First-principles data

Crystal & Space group & System & Theory & Remark & Result & measured \\
\hline
Sc$_{3}$BC$_{3}$ & P4/mmm & - & DFT-PBEsol & - & average volume per atom 12 A^3/atom & - \\
BaH$_{2}$TeO$_{2}$F$_{4}$(100) surface & Pmn2$_{1}$ & slab thickness = 4.1 Å & HISS & - & calculated direct band gap 7.295 eV & bulk BaH2TeO2F4 (Pmn21): optical gap 5.9 eV \\
Zr$_{2}$NbSi$_{2}$ & P4/mbm & neutral H at an interstitial site, 30-atom supercell, elemental reference states & r2SCAN+D3(BJ)-ATM & - & formation energy E$_{f}$ -0.9 eV & - \\
Au$_{10}$Zn$_{2}$Bi & P$\bar{1}$ & - & v2-sregTM & - & density of states N(E) averaged over approximately E$_{F}$ ± 0.4 eV 0.338 states/eV per atom & - \\
LuLaO$_{2}$(11$\bar{2}$0) surface & R$\bar{3}$m & slab thickness = 8.4 Å & r2SCAN+D4 & - & calculated energy band gap 0.0 eV & - \\
BaLaMn$_{2}$S$_{5}$ & P4/mmm & - & DFT-HSE06 & not the ground state & density of states N(E) averaged over approximately E$_{F}$ ± 0.4 eV 0.129 states/eV per atom; near-E$_{F}$ spin polarization 97.53 %; largest atomic spin magnetic moment 4.217 Bohr magnetons & - \\
PtNiGa & C2/m & - & DFT-HSE06 & - & calculated energy band gap 0.0 eV & - \\
SrCaO$_{2}$ & P4/mmm & F-on-O substitution (next to 2 Ca and 4 Sr), 1 out of 16 & DFT-PBEsol & doubtful: the moment doesn't fit the electron count, so bands are partly filled on this k-mesh & total magnetization of the cell 0.778 Bohr magnetons; largest atomic spin magnetic moment 0.029 Bohr magnetons & - \\
rocksalt CdO & - & Se-on-Cd substitution, 1 out of 16 & DFT-PBEsol & - & density of states N(E) averaged over approximately E$_{F}$ ± 0.4 eV 0.069 states/eV per atom & - \\
A15 V$_{3}$Pd & Pm$\bar{3}$n & Rh-on-Pd substitution, 1 out of 8 & HISS & - & density of states N(E) averaged over approximately E$_{F}$ ± 0.4 eV 0.700 states/eV per atom & - \\
Ti$_{2}$Al$_{2}$Hf$_{2}$C$_{5}$ & R$\bar{3}$m & neutral missing Hf atom, 33 atoms/cell & HLE17 & doubtful: the average over energy may be far from the value at the Fermi level itself, and can even change the other way & density of states N(E) averaged over approximately E$_{F}$ ± 0.4 eV 0.222 states/eV per atom & - \\
Mg$_{5}$RhAg & P4/mmm & Ni-on-Rh substitution, 1 out of 4 & BEEF-vdW & - & ΔE$_{sub}$ 1.0 eV & - \\
V6MnIn & Pm-3 & Ti substituting for Mn, 1 in 4 & SOGGA11 & doubtful: it includes the strain energy of another functional's geometry & ΔE$_{sub}$ 0.5 eV & - \\
IrRh3 & Pm-3m & (111) surface, 10.9 Å film & optB88-vdW & doubtful: it includes the strain energy of another functional's geometry & surface formation energy 2.4 J m⁻² & - \\
Fe$_{2}$PtPd(110) surface & P4/mmm & slab thickness = 3.8 Å & PBEsol+SOC & - & net magnetic moment μ 1.7 Bohr magnetons per atom & - \\
Ti$_{4}$RuAlN$_{2}$(11$\bar{2}$0) surface & P$\bar{6}$m2 & slab thickness = 7.3 Å & DFT-HSE06 & - & density of states N(E) averaged over approximately E$_{F}$ ± 0.2 eV 0.437 states/eV per atom & - \\
Pd4PtAg3 & Pm & - & PET-OMAD-S (machine-learned potential) & - & G$_{VRH}$ 52.78 GPa; polycrystalline Young's modulus (Hill) 142.9 GPa; largest normal-mode wavenumber at the simulation cell's Brillouin-zone center 206.4 1/cm; Pt$_{5}$Ag$_{3}$–Pd$_{5}$Ag$_{3}$ mixing energy (Amm2 endmembers as reference) -5.013 meV atom⁻¹; Poisson's ratio (Hill) 0.354; polycrystalline longitudinal elastic wave velocity v$_{l}$ 4.269 km s⁻¹ & - \\
MoRhP & Pnma & (010) surface, 7.8 Å film & DFT-PBEsol & - & density of states N(E) averaged over approximately E$_{F}$ ± 0.2 eV 0.979 states/eV per atom & - \\
Sr$_{2}$Ag$_{3}$Zn$_{4}$Sn & P$\bar{4}$m2 & neutral missing Ag atom (4-fold site), 30-atom supercell, elemental reference states & DFT-HSE06 & doubtful: it includes the strain energy of another functional's geometry & formation energy E$_{f}$ 0.5 eV & - \\
Ba$_{5}$P$_{4}$(001) surface & Cmce & slab thickness = 16.7 Å & DFT-HSE06 & - & calculated energy band gap 1.2 eV & - \\
ScPt3Ga3 & R-3 & (0001) surface, 11.7 Å film & DFT-HSE06 & - & density of states N(E) averaged over approximately E$_{F}$ ± 0.2 eV 0.237 states/eV per atom & - \\
BaFe$_{2}$Al$_{9}$ & P6/mmm & - & PBEsol+DMFT & - & max. long-lived d moment (PM state) 0.278 Bohr magnetons; largest instantaneous d-shell moment m$_{inst}$ 1.618 Bohr magnetons & - \\
Hf$_{3}$Fe$_{2}$In$_{3}$ & P31m & Ga-on-In substitution, 1 out of 9 & DFT-r2SCAN & - & density of states N(E) averaged over approximately E$_{F}$ ± 0.4 eV 0.704 states/eV per atom & - \\
orthorhombic LaTaO$_{4}$ & - & Sc-on-Ta substitution, 1 out of 4 & DD-RSH-CAM & doubtful & calculated widest gap in the density of states around E$_{F}$ 3.687 eV & - \\